AgInP2Se6 (P-31c), start: r²SCAN / GW (G0W0@r²SCAN) / calculated band gap: 1.56 eV
Ni7Ti2O11 (P-1) / r²SCAN+U / crystal density: 5.73 g/cm^3 / formation energy with respect to competing phases: 50 meV per atom
Cs2NaAgBr6 (I4/m) / HSE06 / calculated minimum direct energy gap: 0.71 eV
CaCd2P2 (P-3m1) / HSE06 / calculated minimum direct energy gap: 1.65 eV [measured: band gap = 1.58 eV (powder, photoluminescence)]
Hg3AsS4Cl (P6_3mc) / HSE06+D3 / formation energy from the elements: -0.33 eV per atom
KMgPO4 (P21/c) / r2SCAN / magnetic moment per atom: 0.00 μB per atom
CoSeO3·H2O (P2_1), double counting: following, kelvin: 600 / PBEsol+DMFT at 600 K / relative DMFT spectral weight of the magnetic ions at the poorer gap edge (taken as 0 for no gap or a gap set by a wide band): 22 % / DMFT average long-lived local moment per Co atom: 2.9 Bohr magnetons
LiMgN (P3m1) / r2SCAN / formation energy from the elements: -0.75 eV per atom